Calculations on Y4ZnGa3 [P4/mmm, No. 123] with GGA-PBEsol yield a c33 of 104.3 GPa, a c44 of 60.42 GPa, a Voigt-Reuss-Hill Poisson ratio ν_VRH of 0.262, an aggregate compressional wave velocity VP of 4.588 km/s, a vt (polycrystal) of 2.604 km/s and an elastic Debye temperature θD of 308.4 K. Calculations on RbHgGaF6 [P312, No. 149] with GGA-PBEsol yield a c33 of 26.88 GPa, a c44 of 11.16 GPa, a Voigt-Reuss-Hill Poisson ratio ν_VRH of 0.346, an aggregate compressional wave velocity VP of 3.038 km/s, a vt (polycrystal) of 1.475 km/s and an elastic Debye temperature θD of 187.5 K. With GGA-PBEsol, we obtain for Cs4RbCuO2S [P4/mmm] a c33 of 50.42 GPa, a c44 of 4.95 GPa, a Voigt-Reuss-Hill Poisson ratio ν_VRH of 0.344, an aggregate compressional wave velocity VP of 2.840 km/s, a vt (polycrystal) of 1.383 km/s and an elastic Debye temperature θD of 144.1 K. Calculations on SrPt3Tl2 [P6/mmm, No. 191] with HSE yield a c33 of 244.9 GPa, a c44 of 36.65 GPa, a Voigt-Reuss-Hill Poisson ratio ν_VRH of 0.313, an aggregate compressional wave velocity VP of 3.517 km/s, a vt (polycrystal) of 1.837 km/s and an elastic Debye temperature θD of 219.3 K. With GGA-PBEsol, we obtain for VAu3Cu2 [P4/mmm, No. 123] (remark: not the ground state; doubtful) a c33 of 199.6 GPa, a c44 of 83.73 GPa, an isotropically averaged Drude plasma energy of 5.382 eV, an ab-plane unscreened plasma frequency of 5.708 eV, a c-axis Drude plasma frequency of 4.661 eV and a direction-averaged ρλ of 8.731 10⁻¹⁶ Ω m². With GGA-PBEsol, we obtain for Al7P2As4Sb [R3m, No. 160] a c33 of 141.9 GPa, a c44 of 33.89 GPa, a Voigt-Reuss-Hill Poisson ratio ν_VRH of 0.271, a Vickers hardness (empirical model) of 5.889 GPa, an aggregate compressional wave velocity VP of 5.979 km/s and a vt (polycrystal) of 3.351 km/s. Calculations on LaIr2Ga2 [I4/mmm, No. 139] with r²SCAN yield a c33 of 183.1 GPa, a c44 of 57.49 GPa, a Voigt-Reuss-Hill Poisson ratio ν_VRH of 0.298, an aggregate compressional wave velocity VP of 4.205 km/s, a vt (polycrystal) of 2.257 km/s and an elastic Debye temperature θD of 282.0 K. With GGA-PBEsol, we obtain for KTl2TaSe4 [I-42m, No. 121] a c33 of 32.94 GPa, a c44 of 1.93 GPa and a Voigt-Reuss-Hill Poisson ratio ν_VRH of 0.382. With GGA-PBEsol, we obtain for calcite-type CdCO3 (external pressure of 4.5 GPa) a c33 of 115.3 GPa, a c44 of 41.01 GPa, a Voigt-Reuss-Hill Poisson ratio ν_VRH of 0.363, an aggregate compressional wave velocity VP of 5.785 km/s, a vt (polycrystal) of 2.681 km/s and an elastic Debye temperature θD of 404.2 K. Calculations on ScFClI [R3m, No. 160] with HSE06+D3(BJ) yield a c33 of 39.97 GPa, a c44 of 9.50 GPa and a Voigt-Reuss-Hill Poisson ratio ν_VRH of 0.313. With PBE0+SOC, we obtain for Cd2InBiO6 [R3, No. 146] a c33 of 187.2 GPa, a c44 of 59.25 GPa, a Voigt-Reuss-Hill Poisson ratio ν_VRH of 0.322, an aggregate compressional wave velocity VP of 5.370 km/s, a vt (polycrystal) of 2.751 km/s and an elastic Debye temperature θD of 388.5 K. With GGA-PBEsol, we obtain for YMg2SbO6 [R3, No. 146] a c33 of 220.8 GPa, a c44 of 82.91 GPa, a Voigt-Reuss-Hill Poisson ratio ν_VRH of 0.270, an aggregate compressional wave velocity VP of 7.005 km/s, a vt (polycrystal) of 3.930 km/s and an elastic Debye temperature θD of 573.7 K. Calculations on SrPbCu2P2 [P-3m1, No. 164] with GGA-PBEsol yield a c33 of 98.52 GPa, a c44 of 33.60 GPa, a Voigt-Reuss-Hill Poisson ratio ν_VRH of 0.299, an aggregate compressional wave velocity VP of 4.340 km/s, a vt (polycrystal) of 2.325 km/s and an elastic Debye temperature θD of 286.3 K. With GGA-PBEsol, we obtain for TaMo5 [P-3m1, No. 164] a c33 of 404.0 GPa, a c44 of 136.6 GPa, an isotropically averaged Drude plasma energy of 7.732 eV, an ab-plane unscreened plasma frequency of 7.667 eV, a c-axis Drude plasma frequency of 7.861 eV and a direction-averaged ρλ of 7.258 10⁻¹⁶ Ω m². With GGA-PBEsol, we obtain for HfPd2Al [P63/mmc] a c33 of 279.6 GPa, a c44 of 49.46 GPa, a Voigt-Reuss-Hill Poisson ratio ν_VRH of 0.341, an aggregate compressional wave velocity VP of 4.870 km/s, a vt (polycrystal) of 2.393 km/s and an elastic Debye temperature θD of 313.9 K. When HfPd2Al (cubic Heusler, Fm-3m) is measured, the Debye temperature is 177 K (calorimetric, heat capacity). Calculations on RbScSbH [P3m1, No. 156] with GGA-PBEsol yield a c33 of 17.84 GPa, a c44 of 10.13 GPa, a Voigt-Reuss-Hill Poisson ratio ν_VRH of 0.340, an aggregate compressional wave velocity VP of 2.927 km/s, a vt (polycrystal) of 1.441 km/s and an elastic Debye temperature θD of 154.7 K.